Computed values

According to DFT (PBEsol), AgAl<sub>2</sub>Ti (space group #123) has a volume of 16 Å³/atom.

According to hybrid DFT (HSE06), SrCa3S4 (space group P4/mmm) has a volume of 24 Å³/atom.

At the rev-vdW-DF2 level, Ir<sub>3</sub>Li<sub>3</sub>Si<sub>2</sub>SnTi<sub>3</sub> (space group #44) ((100) biaxial strain, ε = +2.25%) shows a volume of 14 Å³/atom.

In experiments on unstrained AlN (P63mc), the volume is 10.43 Å³/atom (diffraction). According to PBEsol+D3(BJ), AlN (space group #136) (+1.5% axial strain in the [110] direction) has a volume of 11 Å³/atom.

According to hybrid DFT (HSE06), CGaMn<sub>4</sub> (space group #97) (remark: not the ground state; doubtful) has a volume of 10 Å³/atom.

At the hybrid DFT (HSE06) level, β-CNb<sub>2</sub> shows a volume of 14 Å³/atom.

According to DFT (r2SCAN), hexagonal GeMn<sub>3</sub> has a volume of 14 Å³/atom.

At the SevenNet-l3i5 (machine-learned potential) level, IrRu3 (space group P63/mmc) shows a volume of 14 Å³/atom.

According to r²SCAN+SOC, Pd2AuZn6 (space group P-62m) has a volume of 15 Å³/atom.

At the PET-OMat-S+D3(BJ) (machine-learned potential) level, CsS<sub>2</sub>Sc (space group #164) shows a volume of 25 Å³/atom.

According to PET-MAD-S 1.6 (machine-learned potential), ordered In<sub>0.5</sub>Al<sub>0.5</sub>P (space group #115) ((100) biaxial strain, ε = +3%) has a volume of 24 Å³/atom.

As measured, unstrained AlO4P (P3121) has a volume of 12.89 Å³/atom (diffraction). At the r²SCAN+D3(BJ)-ATM level, AlO<sub>4</sub>P (space group #4) ((001) biaxial strain, ε = +2.4%) shows a volume of 15 Å³/atom.

At the vdW-DF-C09 level, RhPd3Zn4 (space group P4/mmm) shows a volume of 13 Å³/atom.

At the DFT-LDA level, Pd9CdIn2 (space group P-3m1) shows a volume of 15 Å³/atom.

At the optB88-vdW level, NbAuAl2 (space group P4/mmm) (+2% biaxial strain in the (100) plane) shows a volume of 17 Å³/atom.

At the PET-OMat-S (machine-learned potential) level, Al<sub>2</sub>CoY (space group #63) (+0.5% axial strain in the [100] direction) shows a volume of 18 Å³/atom.

According to r²SCAN+rVV10, Bi<sub>2</sub>Ti<sub>3</sub> (space group #166) has a volume of 21 Å³/atom.

According to hybrid DFT (HSE06), SnTaV<sub>2</sub> (space group #63) ((001) biaxial strain, ε = -2.25%) has a volume of 16 Å³/atom.

At the hybrid DFT (HSE06) level, Zr2TiAu (space group P4/mmm) shows a volume of 20 Å³/atom.

At the DFT (r2SCAN) level, Al<sub>2</sub>CaS<sub>4</sub> (space group #111) shows a volume of 25 Å³/atom.

According to DFT (r2SCAN), BeZnCdTe3 (space group Cc) has a volume of 28 Å³/atom.

At the DFT (PBEsol) level, Ta2Nb2AsN3 (space group Pmm2) (-1.6% biaxial strain in the (001) plane) shows a volume of 12 Å³/atom.

At the HISS+SOC level, Cd<sub>2</sub>S<sub>3</sub>TeZn<sub>2</sub> (space group #160) shows a volume of 24 Å³/atom.

At the DFT-LDA level, ordered BaS<sub>0.2</sub>Se<sub>0.8</sub> (space group #71) (+0.8% axial strain in the [010] direction) shows a volume of 34 Å³/atom.

At the DFT (PBEsol) level, Fe<sub>4</sub>MgV (space group #216) (remark: doubtful) shows a volume of 12 Å³/atom.

At the vdW-DF-cx level, Cr3Si-type AlMo<sub>3</sub> shows a volume of 15 Å³/atom.

At the PET-OMat-S (machine-learned potential) level, Zn<sub>5</sub>Zr (space group #65) shows a volume of 16 Å³/atom.

Experiment gives Ni2Si2Y (I4/mmm) a volume of 14.97 Å³/atom (diffraction). At the DFT-LDA level, Ni<sub>2</sub>Si<sub>2</sub>Y (space group #139) shows a volume of 14 Å³/atom.

At the DFT (r2SCAN) level, BaO<sub>9</sub>Sc<sub>4</sub>Sr<sub>2</sub> (space group #166) shows a volume of 14 Å³/atom.

According to DFT (PBEsol), Sn2Au4SbBi (space group I4/mmm) has a volume of 23 Å³/atom.

At the DFT (r2SCAN) level, Ba<sub>2</sub>Cd<sub>2</sub>Cu<sub>2</sub>S<sub>5</sub> (space group #12) (+1% axial strain in the [001] direction) shows a volume of 23 Å³/atom.

According to DFT (r2SCAN), Ir<sub>2</sub>LaZn<sub>2</sub> (space group #139) has a volume of 19 Å³/atom.